Simulation summary

[LDA] pyrite-type SiO2 (space group Pa-3): calculated smallest direct gap = 4.639 eV; vs lab value: SiO2 (P42/mnm): optical gap 8.75 eV (single crystal, 290 K, optical absorption threshold)
[PET-MAD-S 1.6+D3(BJ) (machine-learned potential)] ZrBa6O8 (space group Fm-3m, cubic), +2.25% shear strain between [110] and [001]: strain energy E_s = 1.297 meV atom⁻¹, shear stress τ = 0.903 GPa
[r2SCAN] TiNb2Sr3O9 (space group P-3m1, trigonal): ΔE_f = -3.23 eV per atom
[PBEsol+SOC] Co2YBaO5 (space group P4/mmm, tetragonal), spins ferromagnetic: DOS near E_F (about ±0.2 eV) = 0.867 states/eV per atom, largest atomic spin magnetic moment = 1.783 Bohr magnetons, highest atom-resolved orbital moment m_L in absolute value = 0.106 Bohr magnetons